1. half-Heusler TiPtGe (space group F-43m, cubic), +3% biaxial strain in the (110) plane, other dimensions held: r2SCAN (remark: without LO-TO splitting) ω_max(Γ) 225 cm^-1
2. WAlO4 (space group C2/m), -1% biaxial strain in the (010) plane: HSE06 (remark: without LO-TO splitting) ω_max(Γ) 932 cm^-1
3. WPt2Cu (space group P4/mmm, tetragonal): EAM (force field) (remark: without LO-TO splitting) ω_max(Γ) 200 cm^-1
4. InSb3N2As2 (space group P3m1, trigonal): LDA (remark: doubtful: it relaxed to a cell whose proportions differ from the given one's by over 8%; without LO-TO splitting) ω_max(Γ) 524 cm^-1
5. dimagnesium silicate (space group Fd-3m, cubic), -1.2% biaxial strain in the (001) plane: r2SCAN (remark: without LO-TO splitting) ω_max(Γ) 847 cm^-1; vs measured: unstrained Mg2SiO4 (Fd-3m): highest zone-centre phonon = 834 cm⁻¹ (Raman)
6. BS (space group Fmm2): rev-vdW-DF2 (remark: without LO-TO splitting) ω_max(Γ) 998 cm^-1; vs measured: BS (rhombohedral layered r-BS, R-3m): highest zone-centre phonon = 1041 cm⁻¹ (powder, Raman scattering)
7. Al2B4N5P (space group R3, rhombohedral): r2SCAN (remark: without LO-TO splitting) ω_max(Γ) 1198 cm^-1
8. PbBi2O4 (space group R-3m, rhombohedral): LDA (remark: without LO-TO splitting) ω_max(Γ) 615 cm^-1
9. RhRuAl2 (space group Fm-3m), on the lattice of RhCoAl2: LDA (remark: without LO-TO splitting) ω_max(Γ) 391 cm^-1
10. Ti2S3Se (space group P-3m1), on the lattice of Hf2S3Se: r2SCAN+D3(BJ) (remark: without LO-TO splitting) ω_max(Γ) 329 cm^-1
11. Ta2W2Ru (space group I4/mmm, tetragonal): vdW-DF2 (remark: without LO-TO splitting) ω_max(Γ) 186 cm^-1
12. MgSnTe2 (space group R-3m): r2SCAN (remark: without LO-TO splitting) ω_max(Γ) 249 cm^-1